Calculated properties

PBEsol run on trigonal GaSc2N3(10-10) surface (P-3m1), t_film = 5.4 Å finished: E_vac − E_VBM = 5.25 eV
PW91 run on rhombohedral Mg2AsI(11-20) surface (R3m), t_film = 6.7 Å finished: E_vac − E_VBM = 4.95 eV
PBE run on xenotime-type ScAsO4(110) surface, t_film = 9.7 Å finished: E_vac − E_VBM = 7.87 eV
PBE run on tetragonal TiSrO3(100) surface (I4/mcm), t_film = 8.2 Å (remark: doubtful: the cells may differ in a second way, such as a distortion that only some of them made, so their differences needn't come from the stated change) finished: E_vac − E_VBM = 6.15 eV [observed: TiSrO3 (cubic perovskite, Pm-3m): ionisation energy 7.5 eV ((001) face, photoelectron spectroscopy)]
PBE run on orthorhombic KO4Cl(001) surface, t_film = 11.2 Å finished: E_vac − E_VBM = 7.37 eV
PBE+D3 run on Mg3Zn2O5 (C2/m), (100) surface, 17.5 Å film finished: E_vac − E_VBM = 4.25 eV
r²SCAN+rVV10 run on geikielite (MgTiO3) (R-3), (0001) surface, 4.6 Å film finished: E_vac − E_VBM = 5.19 eV
PBEsol run on SnGeSb4Te4Se4, 2D sheet finished: E_vac − E_VBM = 4.88 eV
PBEsol run on InAlPSb (R3m), (11-20) surface, 6.3 Å film finished: E_vac − E_VBM = 5.00 eV
PBE+D3(BJ) run on KSbS2 (C2/c), (001) surface, 8.9 Å film finished: E_vac − E_VBM = 4.74 eV
LDA run on Janus SnSSe (P3m1), sheet, 2 layers (remark: doubtful) finished: E_vac − E_VBM = 6.40 eV
PBEsol run on trigonal Cd2CaAs2(11-20) surface (P-3m1), t_film = 4.4 Å finished: E_vac − E_VBM = 4.73 eV
HSE06@PBE run on orthorhombic Cd3SeTe2(010) surface (Imm2), t_film = 13.5 Å finished: E_vac − E_VBM = 5.77 eV
LAK run on orthorhombic ScHO2 (Cmc2_1), 2D sheet, 1 layer thick finished: E_vac − E_VBM = 5.47 eV
PBE run on rhombohedral Ga2S3(11-20) surface (R-3c), t_film = 9.3 Å finished: E_vac − E_VBM = 6.33 eV
PBE0@PBE run on CuPt-ordered AlInP2(11-20) surface (R3m), t_film = 8.0 Å finished: E_vac − E_VBM = 6.30 eV
HSE06@PBE run on zinc blende CdSe(110) surface, t_film = 6.5 Å finished: E_vac − E_VBM = 6.17 eV [observed: CdSe (wurtzite, P63mc): ionisation energy 6.62 eV ((110) face, photothreshold)]
LAK run on rhombohedral CdMgTe2(11-20) surface (R3m), t_film = 9.3 Å finished: E_vac − E_VBM = 5.82 eV
r²SCAN run on orthorhombic NbGaO4(010) surface (Cmmm), t_film = 13.4 Å finished: E_vac − E_VBM = 7.51 eV
LDA run on AsP, sheet finished: E_vac − E_VBM = 4.52 eV
PBEsol run on trigonal GeSi5(11-20) surface (P3m1), H-terminated 5.8 Å slab finished: E_vac − E_VBM = 4.78 eV
LDA+SOC run on 3R-WS2 (R3m), sheet, 3 layers (remark: doubtful) finished: E_vac − E_VBM = 5.24 eV [observed: WS2 (R3m): ionisation energy 5.74 eV (film, 1 layer)]
PBEsol run on monoclinic HfO2 (P21/c), (010) surface, 7.7 Å film finished: E_vac − E_VBM = 3.72 eV
PBE run on Mg3ZnO4 (R-3m), (11-20) surface, 4.5 Å film finished: E_vac − E_VBM = 4.35 eV